Calculated properties

Q: What does GGA-PBE give for ordered MgS<sub>0.5</sub>Se<sub>0.5</sub> (P4/mmm, tetragonal) (+1.5% uniaxial strain parallel to [110]) (remark: doubtful)?
A: The electron effective mass m* is 0.31 m0.

Q: What does GW (G₀W₀@PBEsol) give for AlAs<sub>3</sub>Ga<sub>2</sub> (Imm2, orthorhombic)?
A: The calculated E<sub>g</sub> (direct) is 1.415 eV.

Task: estimate the SevenNet-0 (machine-learned potential) result for ordered Ba<sub>0.5</sub>Sr<sub>0.5</sub>HfO<sub>3</sub> (Fm-3m, cubic) (remark: without LO-TO splitting).
Answer: highest phonon wavenumber at q = 0 (without LO–TO splitting) 809 cm⁻¹

Task: estimate the GGA-PBEsol result for Cs<sub>2</sub>I<sub>2</sub>Ni<sub>3</sub>P<sub>2</sub> (Fmm2, orthorhombic) ((100) biaxial strain, ε = +1%).
Answer: volume 29 A^3/atom

Q: What does GGA-PBEsol give for B<sub>2</sub>Ir<sub>3</sub>Nd (P6/mmm, hexagonal) (uniaxial strain ∥ [11-20]: +2.4%, transverse dimensions constant)?
A: The mean nearest-neighbour (NN) spacing is 2.312 Å, the shortest B–neighbor distance in the first coordination shell is 2.188 Å and the longest B–neighbour distance in the first coordination sphere is 2.199 Å.

Q: What does PBE0@PBE give for stishovite (silicon dioxide) (under 4 GPa pressure)?
A: The calculated E<sub>g</sub> (direct) is 8.654 eV.
Experiment gives SiO2 (P42/mnm) at ambient pressure an optical gap of 8.75 eV (single crystal, 290 K, optical absorption threshold).

Task: estimate the r²SCAN result for Ca<sub>3</sub>GeSe<sub>4</sub> (Pmmm, orthorhombic).
Answer: calculated bandgap energy 1.6 eV

Task: estimate the r²SCAN result for TmNiSb (F-43m).
Answer: near-Fermi-level density of states (DOS, window half-width ≈ 0.2 eV) 2.917 states/eV per atom, mean Fermi speed 0.478 10⁵ m/s, spin polarization around the Fermi energy -93.40 % and maximum site-projected spin moment 1.653 μ_B

Task: estimate the LDA result for Bi<sub>2</sub>GeTe<sub>4</sub> (R-3m, rhombohedral) ((0001) biaxial strain, ε = -3%).
Answer: strain energy 14.20 meV atom⁻¹ and average in-plane stress (tensile positive) -2.497 GPa

Q: What does GGA-PBE give for Cu<sub>2</sub>FeGeS<sub>4</sub> (I-42m, tetragonal) (-1.6% uniaxial strain parallel to [001]) (remark: not the ground state)?
A: The mean ε<sub>trans</sub> is 0.578 %.

Q: What does GGA-PBE give for WS2 (P63/mmc) (+2.4% biaxial strain in the (0001) plane, other dimensions held)?
A: The calculated E<sub>g</sub> (direct) is 1.552 eV.
As measured, unstrained WS2 (P63/mmc) has a smallest direct gap of 1.98 eV (300 K, A exciton transition energy, exciton binding not added).

Q: What does GGA-PBE give for MoN<sub>3</sub>TaW (R3, rhombohedral) ((0001) biaxial strain, ε = -0.75%) (remark: without LO-TO splitting)?
A: The highest phonon wavenumber at q = 0 (without LO–TO splitting) is 551 cm⁻¹.

Task: estimate the GGA-PBEsol result for CdPbS<sub>2</sub> (P4/mmm, tetragonal) (at the lattice parameters of SnCdS<sub>2</sub>).
Answer: elastic stiffness coefficient c<sub>33</sub> 181.7 GPa, elastic stiffness coefficient c<sub>44</sub> 20.37 GPa, Poisson's ratio from the Hill-averaged bulk and shear moduli 0.324, aggregate compressional wave velocity V<sub>P</sub> 4.194 km/s, v<sub>t</sub> (polycrystal) 2.141 km/s and Debye temperature (elastic) 256.5 K

Task: estimate the r²SCAN result for AlInNSb (R3m, rhombohedral) ((0001) biaxial strain, ε = -1%) (remark: doubtful).
Answer: mean Fermi speed 4.334 10⁵ m/s

Task: estimate the r²SCAN result for indium(I) bromide (Cmcm, orthorhombic).
Answer: volume 33 A^3/atom
Experimentally, it has a volume of 32.67 Å³/atom (diffraction).

Task: estimate the GGA-PBE result for GeO<sub>7</sub>SiY<sub>2</sub> (Cm, monoclinic).
Answer: Debye temperature (elastic) 486.3 K

Q: What does SevenNet-0 (machine-learned potential) give for Pb2ZrTiO6 (Pmm2) (+3% biaxial strain in the (001) plane)?
A: The volume is 14 A^3/atom.

Q: What does r²SCAN give for ordered Ta<sub>0.5</sub>Nb<sub>0.5</sub>P (P-6m2, hexagonal) (under 4 GPa pressure)?
A: The ΔV/V is -1.944 %.

Task: estimate the MACE-MPA-0 (machine-learned potential) result for Br<sub>6</sub>K<sub>3</sub>Mo (Fm-3m, cubic).
Answer: formation enthalpy -1.4 eV atom⁻¹

Task: estimate the CHGNet 0.3.0 (machine-learned potential) result for CN<sub>2</sub>Ti<sub>3</sub> (P-3m1, trigonal) ((0001) biaxial strain, ε = +1.5%).
Answer: strain energy 4.719 meV atom⁻¹ and average in-plane stress (tensile positive) 5.012 GPa

Q: What does PBE+D3(BJ) give for BiCuFN (P3m1, trigonal)?
A: The calculated bandgap energy is 0.0 eV.

Q: What does optB86b-vdW give for FePd (C2/m, monoclinic)?
A: The near-Fermi-level density of states (DOS, window half-width ≈ 0.2 eV) is 0.670 states/eV per atom, the mean Fermi speed is 3.779 10⁵ m/s, the spin polarization around the Fermi energy is -60.35 % and the maximum site-projected spin moment is 2.832 μ_B.
When FePd (CuAu type, P4/mmm) is measured, the ordered moment is 2.9 μB (for Fe, ordered state).

Task: estimate the GGA-PBE result for Hf<sub>2</sub>Ni<sub>4</sub>Si<sub>7</sub>Ti<sub>2</sub> (I4/mmm, tetragonal).
Answer: net magnetization 0.0 μB/atom

Q: What does GGA-PBE give for AlAsIn<sub>2</sub>P<sub>2</sub> (P3m1, trigonal) (at the lattice parameters of Ga<sub>2</sub>AlP<sub>2</sub>As)?
A: The bulk modulus is 116 GPa.

Q: What does GGA-PBEsol give for InGaAl2Sb4 (P1) (Cm order with 54% unlike pairs) (remark: doubtful: it includes the strain energy of another functional's geometry)?
A: The configurational energy relative to the ordered Cm structure containing 46% unlike pairs is 1.058 meV atom⁻¹.

Task: estimate the HSE06@PBE result for AsIn<sub>6</sub>P<sub>5</sub> (P3m1, trigonal).
Answer: calculated E<sub>g</sub> (direct) 1.006 eV

Task: estimate the GGA-PBE result for ordered Cd<sub>0.5</sub>Hg<sub>0.5</sub>Te (P3m1, trigonal) (under 4 GPa pressure).
Answer: volume 34 A^3/atom

Q: What does GLLB-SC give for AlBN<sub>2</sub> (Pmmn, orthorhombic) (under 6 GPa pressure)?
A: The calculated E<sub>g</sub> (direct) is 5.843 eV.

Q: What does MACE-MPA-0+D3(BJ) (machine-learned potential) give for ordered Ga<sub>4</sub>Sn<sub>0.5</sub>Ge<sub>0.5</sub>O<sub>8</sub> (P-1, triclinic)?
A: The frequency of the lowest Γ-point optical mode (negative values denote imaginary frequencies) is 100.1 cm⁻¹.

Task: estimate the PET-MAD-S 1.6+D3(BJ) (machine-learned potential) result for AlGa<sub>2</sub>In<sub>3</sub>S<sub>3</sub>Se<sub>3</sub> (Cm, monoclinic) (remark: without LO-TO splitting).
Answer: highest phonon wavenumber at q = 0 (without LO–TO splitting) 371 cm⁻¹

Q: What does r²SCAN give for Al<sub>2</sub>Ga<sub>2</sub>O<sub>8</sub>Sn (C2/m, monoclinic)?
A: The electron effective mass m* is 0.34 m0.

Task: estimate the GGA-PBE result for HfN<sub>6</sub>Nb<sub>5</sub> (P-31m, trigonal).
Answer: theoretical density 9.038 g/cm³, mean nearest-neighbour (NN) spacing 2.247 Å, length of lattice vector a 5.133 Å, cell parameter along the c axis 5.853 Å and mean Nb-site bond distance (CN = 6) 2.249 Å